Computed values

With r2SCAN+rVV10, we obtain for Li3GdCl6 in C2 (remark: the magnetic order is undecided) a max. atomic moment of 6.94 μB, a J_s of 0.37 T and an energy of the lowest non-ferromagnetic order relative to the ferromagnetic state of 0.0 meV per magnetic atom. With PBEsol+DMFT at 600 K, paramagnetic, we obtain for LiRuO₃ in #161 (double counting: following, kelvin: 600) a DMFT bandgap E_g in the PM phase of 0.0 eV, a DMFT mass renormalization of 2.0, a linear specific-heat coefficient γ (DMFT, per f.u.) of 17.5 mJ/(mol K²), a maximum persistent local magnetic moment along one axis in the paramagnetic state (DMFT) of 0.9 μB and a max. local √⟨m_z²⟩ (DMFT) of 1.90 μB. With r2SCAN, we obtain for BeNiF₅ in #85 a max. atomic moment of 0.77 μB and a J_s of 0.00 T. With PBE, we obtain for Ge4Te2SeS in P1 an E_hull (compound itself excluded from the hull) of 24 meV per atom. Calculations on HoOCl in #129 with r2SCAN+rVV10 yield a rigidity modulus of 44 GPa and a Young's modulus (Y) of 114 GPa. Experimentally, Pb2MoO5 (C2/m) has a volume of 16.98 Å³/atom (diffraction) and a formation enthalpy of -1274 kJ/mol (298.15 K, solution calorimetry). With LDA, we obtain for lanarkite-type Pb₂MoO₅ (compare: mixture) a volume in the local-density approximation of 16.27 Å³/atom and an E_f (LDA) of -1.848 eV/atom. With HSE06, we obtain for La₃LuO₄Cl₄ in #107 an E_f of -3.27 eV/atom. With r2SCAN, we obtain for Pt3Ge in I4/mcm a magnetic moment of 0.00 μB/atom. When GaI3 (P21/c) is measured, the density is 4.5 g/cm³ (monoclinic, 298 K). With r2SCAN+D4, we obtain for GaI3 in P21/c a density of 4.48 g cm⁻³ and an E_hull (compound itself excluded from the hull) of -132 meV per atom. With PBE, we obtain for Li₂Cu₂HfSe₄ in #50 a magnetic moment of 0.00 μB/atom. Calculations on Rh₂CoGe in #139 with PBEsol yield an E_f of -0.26 eV/atom. Calculations on Sr₂PtCrO₆ in #14 with r2SCAN yield a density of 7.29 g cm⁻³, an E_hull (compound itself excluded from the hull) of 117 meV per atom and an E_coh of 5.14 eV/atom. With r2SCAN, we obtain for Li₃SrTaO₅ in #2 an atomic volume of 11.8 Å³/atom. Measurements on Mn2V2O7 (alpha, triclinic, P-1) find an ordered moment of 5.19 μB (single crystal, for Mn, 4 K, single-crystal neutron diffraction refinement). Calculations on thortveitite-type Mn₂V₂O₇ with r2SCAN+U+rVV10 yield a max. atomic moment of 4.11 μB, a J_s of 0.84 T and an energy of the lowest non-ferromagnetic order relative to the ferromagnetic state of 1 meV per magnetic atom. With r2SCAN, we obtain for BaBiCuS₃ in #129 an atomic volume of 24.1 Å³/atom. With r2SCAN, we obtain for Y₂MnRuO₆ in #14 a calculated smallest direct gap of 0.42 eV. Calculations on CsPbInSe3 in Cmcm with r2SCAN+rVV10 yield an atomic volume of 34.0 Å³/atom. With r2SCAN+U, we obtain for CrB₃O₆ in #176 an atomic volume of 11.0 Å³/atom. In experiments on CdIn2O4 (Fd-3m), the volume is 13.75 Å³/atom (diffraction). Calculations on CdIn2O4 in P4122 with r2SCAN yield an atomic volume of 13.8 Å³/atom. Calculations on Li₅Fe₃O₈ in #1 with r2SCAN+U yield an atomic volume of 8.7 Å³/atom. Calculations on Fe₃N₂ in #62 with r2SCAN (remark: the magnetic order is undecided) yield a max. atomic moment of 2.98 μB, a J_s of 2.16 T, a magnitude of the spin polarisation of the Fermi-level density of states of 2 % and an energy of the lowest non-ferromagnetic order relative to the ferromagnetic state of 3 meV per magnetic atom. With PBEsol, we obtain for HoHg₂ in #191 (remark: 4f levels left out) a calculated energy gap of 0.00 eV. With r2SCAN, we obtain for InAlN2 in Cm a density of 5.53 g cm⁻³, an E_hull (compound itself excluded from the hull) of 28 meV per atom and an E_coh of 4.73 eV/atom. With r2SCAN+U+rVV10, we obtain for MoTcCl₇ in #12 a density of 3.33 g cm⁻³ and an E_hull (compound itself excluded from the hull) of 3 meV per atom. Experimentally, LaMg2Ni9 (R-3m) has a density of 7.11 g/cm³. With r2SCAN, we obtain for LaMg₂Ni₉ in #166 a density of 7.39 g cm⁻³, an E_hull (compound itself excluded from the hull) of 5 meV per atom, an E_coh of 4.30 eV/atom and a N(E_F) of 0.67 per eV per atom. With HSE06, we obtain for RuPI in P213 a calculated smallest direct gap of 1.40 eV. With r2SCAN, we obtain for TlCuAu₂S₂ in #162 a clamped-ion permittivity ε_∞ computed with the r2SCAN functional of 7.35. Calculations on LiAuI₂ in #122 with PBE yield a magnetic moment of 0.00 μB/atom. With r2SCAN, we obtain for SrGeV₂O₈ in #12 a density of 3.93 g cm⁻³, an E_hull (compound itself excluded from the hull) of 5 meV per atom and an E_coh of 5.72 eV/atom. With r2SCAN, we obtain for NaCoH₄ in #63 a magnetic moment of 0.00 μB/atom. With r2SCAN, we obtain for AlNbO₄ in #113 a density of 4.93 g cm⁻³, an E_hull (compound itself excluded from the hull) of 52 meV per atom and an E_coh of 6.60 eV/atom. Calculations on Pb₃WO₆ in #5 with r2SCAN yield an E_f of -1.69 eV/atom.